{"formula": "YLuNi4Sb2", "sg": "P-3m1", "case": "2 + 2 superlattice", "xc": "PET-OMat-S (machine-learned potential)", "compression modulus [GPa]": 113}
{"formula": "tetragonal YScN2", "sg": "P4/mmm, tetragonal", "case": "(1,1) superlattice", "xc": "r2SCAN", "theoretical density [g/cm3]": 5.102, "nearest-neighbor distance averaged over all atoms [Å]": 2.357, "length of lattice vector a [Å]": 3.343, "c-axis length [Å]": 4.715, "Sc–neighbour distance averaged over the 6 closest atoms [Å]": 2.362, "Y–neighbour distance averaged over the 6 closest atoms [Å]": 2.362}
{"formula": "Ti2SeS", "sg": "P-6m2", "case": "1 + 1 superlattice", "xc": "MS2", "DOS within ~0.4 eV of EF [states/eV per atom]": 0.284}
{"formula": "orthorhombic Sr2InSi", "sg": "Amm2, orthorhombic", "xc": "PBEsol", "average volume per atom [Å³/atom]": 31.0}
{"formula": "tetragonal InSn", "sg": "P4/mmm, tetragonal", "case": "(1,1) superlattice", "xc": "WC", "DOS within ~0.4 eV of EF [states/eV per atom]": 0.493}
{"formula": "orthorhombic Mn2FeGe3", "sg": "Cmmm, orthorhombic", "xc": "HSE06", "DOS within ~0.4 eV of EF [states/eV per atom]": 0.329, "spin polarisation near the Fermi level [%]": 11.47, "largest atomic spin magnetic moment [Bohr magnetons]": 3.084}
{"formula": "orthorhombic CsAg2IBrCl", "sg": "Amm2, orthorhombic", "case": "(1,1) superlattice", "xc": "r2SCAN", "electron effective mass [m_e]": 0.38}
{"formula": "hexagonal nickel carbide", "sg": "P6322, hexagonal", "xc": "LDA", "formation enthalpy [eV/atom]": 0.01, "measured": "Ni3C (R-3c): formation enthalpy 9.2 kcal/mol (298 K)"}
{"formula": "Na2TiCrSe4", "sg": "P2/m", "xc": "PBEsol", "average volume per atom [Å³/atom]": 20.5}
{"formula": "NiAs-type aluminium phosphide", "sg": "P63/mmc, hexagonal", "xc": "HSE06", "computed bandgap energy [eV]": 0.00, "measured": "AlP (F-43m): band gap 2.5 eV"}
{"formula": "monoclinic Ti2Cu3Ag3", "sg": "P21/m, monoclinic", "case": "(2,2) superlattice", "xc": "PBEsol+DMFT", "computed bandgap energy [eV]": 0.00}
{"formula": "Co3Ni3Pt2", "sg": "Pmmn", "case": "2 + 2 superlattice", "xc": "PBEsol", "Ni–neighbour distance averaged over the 12 closest atoms [Å]": 2.551}
{"formula": "HfZrSSe3", "sg": "Pm", "xc": "SevenNet-0+D3(BJ) (machine-learned potential)", "average volume per atom [Å³/atom]": 23.5}
{"formula": "WZ gallium(III) arsenide", "xc": "MACE-MPA-0+D3(BJ) (machine-learned potential)", "arithmetic mean of the Voigt and Reuss shear moduli [GPa]": 34.67, "Young's modulus (Voigt–Reuss–Hill average) [GPa]": 90.34, "C11 [GPa]": 123.8, "C12 [GPa]": 57.83, "C13 [GPa]": 41.00, "C33 [GPa]": 161.7, "measured": "GaAs (F-43m): shear modulus 47 GPa (polycrystal, 298 K), Young's modulus 123 GPa"}
{"formula": "orthorhombic K2Ga2O2TeS", "sg": "Pmm2, orthorhombic", "case": "(3,3) superlattice", "xc": "r2SCAN", "formation enthalpy [eV/atom]": -1.23}
{"formula": "HfRuGe", "sg": "P-6m2", "xc": "r²SCAN+SOC", "formation enthalpy [eV/atom]": -0.59}
{"formula": "fluorite-type platinum dialuminide", "xc": "r²SCAN+SOC", "DOS within ~0.4 eV of EF [states/eV per atom]": 0.379}
{"formula": "D03 triiron aluminide", "xc": "TASK", "total magnetic moment per atom [Bohr magnetons per atom]": 1.89, "measured": "saturation moment per atom 1.3 μB"}
{"formula": "monoclinic TaTiCo2Pt2Al2", "sg": "P2/m, monoclinic", "case": "(2,2) superlattice", "xc": "r2SCAN", "DOS within ~0.4 eV of EF [states/eV per atom]": 0.709}
{"formula": "monoclinic Ti2AlInN", "sg": "P2/m, monoclinic", "case": "(1,1) superlattice", "xc": "PBEsol", "computed bandgap energy [eV]": 0.00}
{"formula": "tetragonal ordered Hf0.5Zr0.5In3", "sg": "P4/nmm, tetragonal", "case": "(2,2) superlattice", "xc": "PET-OMat-S (machine-learned potential)", "compression modulus [GPa]": 75}
{"formula": "MgZnS2", "sg": "P3m1", "case": "3 + 3 superlattice", "xc": "CHGNet 0.3.0 (machine-learned potential)", "compression modulus [GPa]": 58}
{"formula": "Ba2NiPtRu2Ge4", "sg": "P-4m2", "case": "1 + 1 superlattice", "xc": "r2SCAN", "average volume per atom [Å³/atom]": 21.3}
{"formula": "monoclinic ordered GeHf0.5Zr0.5O3", "sg": "Pc, monoclinic", "case": "(2,2) superlattice", "xc": "LDA", "remark": "doubtful: it includes the strain energy of another functional's geometry", "formation enthalpy [eV/atom]": -2.76}
{"formula": "cubic ordered PdIn1.5Ga0.5", "sg": "Pn-3m, cubic", "xc": "PET-MAD-S 1.6 (machine-learned potential)", "formation enthalpy [eV/atom]": -0.44}
{"formula": "rhombohedral Rh2PtTi2Al2", "sg": "R3m, rhombohedral", "case": "(1,1) superlattice", "xc": "HISS+SOC", "remark": "doubtful", "electron effective mass [m_e]": 1.51}
{"formula": "rhombohedral ZrMnZn3Cu", "sg": "R3m, rhombohedral", "xc": "rMS-RPBEl", "total magnetic moment per atom [Bohr magnetons per atom]": 0.33}
{"formula": "trigonal SrMgPd2Si2", "sg": "P-3m1, trigonal", "xc": "PBEsol", "formation enthalpy [eV/atom]": -0.70}
{"formula": "V2CoNiSi2", "sg": "P-6m2", "case": "1 + 1 superlattice", "xc": "r2SCAN", "theoretical density [g/cm3]": 6.524, "nearest-neighbor distance averaged over all atoms [Å]": 2.379, "length of lattice vector a [Å]": 3.976, "c-axis length [Å]": 5.124, "Ni–neighbour distance averaged over the 3 closest atoms [Å]": 2.296, "Co–neighbour distance averaged over the 3 closest atoms [Å]": 2.296}
{"formula": "A15 Mo3Al", "sg": "Pm-3n, cubic", "xc": "PBEsol+DMFT", "long-time d-shell moment in the paramagnet (maximum over sites) [Bohr magnetons]": 0.073, "largest equal-time local magnetic moment of any d shell [Bohr magnetons]": 1.757, "quasiparticle mass enhancement 1/Z": 1.105}
{"formula": "orthorhombic VWBC", "sg": "Pmm2, orthorhombic", "case": "(2,2) superlattice", "xc": "r2SCAN", "B–neighbour distance averaged over the 6 closest atoms [Å]": 2.083}
{"formula": "tetragonal Nb5Pd", "sg": "P4/mmm, tetragonal", "xc": "PBEsol", "remark": "doubtful: two programs disagree under PBEsol", "reflectance (589 nm) [%]": 65.10, "RI at 589 nm": 2.705, "extinction coefficient at 589 nm": 4.156}